Simulation summary

| formula | symmetry | case | method | remark | calculated energy gap [eV] | observed |
|---|---|---|---|---|---|---|
| GaNO4 | I-4 | - | HSE06@PBE | - | 6.3 | - |
| C40 chromium disilicide | - | (0001) facet, 8.4 Å thick film | AM05 | doubtful | 0.0 | bulk CrSi2 (P6222): band gap 0.3 eV (approximate) |
| hexagonal AgIn | No. 187 | (11-20) facet, 11.1 Å thick film | vdW-DF-cx | - | 0.0 | - |
| rhombohedral Pb2SeTe | No. 166 | - | HSE | - | 0.9 | PbSe0.5Te0.5 (alloy, Fm-3m): band gap 0.3 eV (300 K, optical gap) |
| Janus PtSSe | P3m1 | sheet, 1 layer | LDA (VWN) | - | 1.5 | - |
| Sn3PbSeS3 | P4/mmm | - | GGA-PBEsol | - | 0.0 | - |
| α-caesium perrhenate | - | (0 0 1) facet, 7.3 Å thick film | r²SCAN | - | 4.7 | - |
| orthorhombic CsCNS | No. 62 | (1 0 0) facet, 7.9 Å thick film | HSE06@PBE | - | 5.0 | - |
| rhombohedral lead metastannate | No. 161 | - | PBE+D3 | - | 1.2 | PbSnO3 (Fd-3m): band gap 2.8 eV (powder, UV-vis diffuse reflectance) |
| tetragonal LaSi2NbO8 | No. 119 | (1 0 0) facet, 10.3 Å thick film | GGA-PBEsol | - | 2.5 | - |
| orthorhombic plumbous bromide | No. 64 | sheet, 2L | rev-vdW-DF2 | - | 2.6 | bulk PbBr2 (Pnma): band gap 4.1 eV (8 K, two-photon excitation spectroscopy) |
| GaBAsSb | R3m | - | HSE06@PBE | - | 1.2 | - |
| sodium iodide | - | (110) film, thickness ≈ 11 Å, Rb substituted for the outermost Na | GLLB-SC | - | 7.0 | - |
| orthorhombic YTaGa2As2 | No. 22 | - | r2SCAN+rVV10 | - | 0.0 | - |
| orthorhombic-I hafnium(IV) oxide | - | (0 0 1) facet, 5.0 Å thick film | HSE06@PBE | - | 5.0 | bulk HfO2 (monoclinic, P21/c): band gap 5.7 eV |
| monoclinic WMoS2Te2 | No. 8 | sheet, 2L | r2SCAN+D3(BJ) | - | 1.0 | - |
| trigonal InBNSb | No. 156 | (11-20) facet, 5.4 Å thick film | rev-vdW-DF2 | - | 0.0 | - |
| Hf3SeS5 | P31m | - | GGA-PBE | - | 0.9 | Hf3SeS5 (alloy, P-3m1): band gap 1.73 eV (300 K, optical absorption edge) |
| orthorhombic PtSi | Pnma | (010) surface, 7.3 Å film | GGA-PBE | - | 0.0 | bulk PtSi (B31, Pnma): band gap 0 eV (a metal, no gap) |
| orthorhombic ZrTiN | No. 31 | (1 0 0) facet, 6.4 Å thick film | LDA | - | 0.0 | - |
| orthorhombic diantimony trisulfide | No. 62 | - | PBE0@PBE | - | 2.3 | band gap 1.7 eV (orthorhombic stibnite, single crystal, optical absorption) |
| InGaSb2 | Cm | (010) surface, 5.7 Å film | r2SCAN+D3(BJ)-ATM | - | 0.0 | bulk Ga0.5In0.5Sb (alloy, F-43m): band gap 0.34 eV |
| hexagonal ZrSiC2 | No. 186 | (11-20) facet, 6.6 Å thick film | GGA-PBE | doubtful: the cells may differ in a second way, such as a distortion that only some of them made, so their differences needn't come from the stated change | 0.7 | - |
| AlBN2 | P3m1 | - | GGA-PBE | - | 4.2 | - |
| RuIr | - | (0001) film, film thickness ca. 9 Å, {0001} surface in the underlying hexagonal setting, Rh substitution at the outermost Ir positions | GGA-PBE | - | 0.0 | - |
| anti-K2NiF4-type Ca4As2O | - | (1 0 0) facet, 4.5 Å thick film | HSE | - | 1.5 | - |
| monoclinic In2AlP2As | No. 8 | (0 1 0) facet, 8.2 Å thick film | PBE0@PBE | - | 2.7 | - |
| tetragonal TiAg | No. 129 | (1 0 0) facet, 8.5 Å thick film | optB86b-vdW | - | 0.0 | - |
| monoclinic LaLuY2N3F3 | No. 6 | - | revPBE | - | 1.7 | - |
| trigonal MgZnSSe | No. 156 | (11-20) facet, 10.1 Å thick film | PBE+U | - | 2.6 | - |
| anatase-type ZrO2 | I41/amd | (110) surface, 8.5 Å film | GGA-PBE | - | 3.6 | bulk ZrO2 (phase not stated): band gap 5.6 eV (nominal reported gap) |
| orthorhombic SrBiO2Cl | No. 63 | - | r2SCAN+D3(BJ) | - | 3.9 | band gap 3.5 eV (powder) |